{"compound": "tetragonal ordered Si0.5Ge0.5", "space_group": "I-4m2", "method": "DFT (PBEsol)", "volume [Å³ per atom]": 21.5}
{"compound": "tetragonal Zr3GeO8", "space_group": "I-42m", "system": "+0.8% (001) biaxial strain", "method": "DFT (PBE)", "strain perpendicular to the (001) plane [%]": -0.529}
{"compound": "hexagonal NaSb3O9", "space_group": "P6/mmm", "method": "DFT-LDA", "remark": "doubtful", "DOS within ~0.4 eV of E_F [states/eV per atom]": 0.513}
{"compound": "orthorhombic SnTe", "space_group": "Cmcm", "observed": "SnTe (Fm-3m): volume 31.55 Å³/atom (diffraction)", "method": "rev-vdW-DF2", "volume [Å³ per atom]": 31.8}
{"compound": "cubic BaPbFeBiO6", "space_group": "F-43m", "method": "DFT (PBE)", "maximum local spin moment [Bohr magnetons]": 2.645}
{"compound": "RbFeGeO4", "space_group": "Pnma", "method": "PBE+U", "volume [Å³ per atom]": 18.6}
{"compound": "Sc4Ga3PN8", "space_group": "Pm", "method": "DFT (r2SCAN)", "computed band gap [eV]": 0.00}
{"compound": "TaNbBi2O10", "space_group": "Pm", "system": "on the lattice of TaNbV2O10", "method": "DFT (r2SCAN)", "conduction-band effective mass [m_0]": 0.59}
{"compound": "B1 AgCl", "observed": "volume 21.33 Å³/atom (diffraction)", "method": "PET-OMAD-S (machine-learned potential)", "volume [Å³ per atom]": 20.2}
{"compound": "orthorhombic Sn2BiTaO6", "space_group": "Pmm2", "method": "SevenNet-0 (machine-learned potential)", "volume [Å³ per atom]": 16.9}
{"compound": "orthorhombic CrGeTe2", "space_group": "Pnnm", "system": "ε_biax = +1.6% in the (001) plane, all other strains zero", "method": "DFT (PBE)", "nearest-neighbor distance averaged over all atoms [Å]": 2.890, "minimum distance from Ge to its nearest neighbors [Å]": 2.970, "maximum first-shell Ge–neighbour separation r_max [Å]": 3.020}
{"compound": "Cu2O", "space_group": "Pn-3m", "observed": "band gap 2.0 eV (cuprite)", "method": "GW (G0W0@PBEsol)", "computed direct band gap [eV]": 1.312}
{"compound": "orthorhombic GeSbSe", "space_group": "Pnna", "system": "-1.5% (001) biaxial strain", "method": "PBE+D3(BJ)", "a-axis length [Å]": 5.297, "length of lattice vector b [Å]": 10.63, "cell parameter along the c axis [Å]": 12.12, "theoretical density [g cm⁻³]": 5.324, "nearest-neighbor distance averaged over all atoms [Å]": 2.477, "minimum distance from Se to its nearest neighbors [Å]": 2.388}
{"compound": "B2 AlIr", "space_group": "Pm-3m", "system": "on the lattice of AlCu", "method": "DFT (PBE)", "remark": "doubtful", "DOS within ~0.2 eV of E_F [states/eV per atom]": 0.268}
{"compound": "La2Sb", "space_group": "I4/mmm", "method": "DFT (PBE)", "DOS within ~0.2 eV of E_F [states/eV per atom]": 1.368}
{"compound": "ordered GaSe0.5S0.5", "system": "2D sheet", "method": "hybrid DFT (HSE06)", "computed direct band gap [eV]": 3.402}
{"compound": "hexagonal GaSb", "space_group": "P-6m2", "observed": "GaSb (F-43m): formation enthalpy -41.86 kJ/mol (298 K)", "method": "rSCAN", "remark": "doubtful: it includes the strain energy of another functional's geometry", "formation energy from the elements [eV/atom]": 0.28}
{"compound": "monoclinic ordered NbAs0.5P0.5", "space_group": "Pc", "system": "-0.5% strain applied along the [100] axis", "method": "PET-OMAD-S (machine-learned potential)", "strain-induced change in total energy [meV per atom]": 0.420, "uniaxial stress (+ tensile, − compressive) [GPa]": -1.584}
{"compound": "monoclinic PbPTe3", "space_group": "P21/c", "method": "mBJ", "computed band gap [eV]": 0.77}
{"compound": "trigonal CeCuSnH", "space_group": "P-3m1", "method": "DFT (PBE)", "C44 [GPa]": 60.43, "Poisson's ratio (Hill)": 0.247, "polycrystalline longitudinal sound velocity [km s⁻¹]": 4.293, "shear sound speed (polycrystalline) [km s⁻¹]": 2.489, "Debye temperature from elastic constants [K]": 314.2}
{"compound": "trigonal Hf2TiCN2", "space_group": "P3m1", "system": "+1% (11-20) biaxial strain", "method": "PW91", "DOS within ~0.2 eV of E_F [states/eV per atom]": 0.314}
{"compound": "cubic InBSCl4", "space_group": "F-43m", "method": "DFT (PBE)", "volume [Å³ per atom]": 26.6}
{"compound": "MnCd2ZnO4", "space_group": "P3m1", "method": "PET-OMat-S (machine-learned potential)", "frequency of the lowest Γ-point optical mode (negative values denote imaginary frequencies) [cm⁻¹]": 42.37}
{"compound": "trigonal NbWS3Se", "space_group": "P3m1", "system": "+1% (0001) biaxial strain", "method": "DFT-LDA", "computed band gap [eV]": 0.00}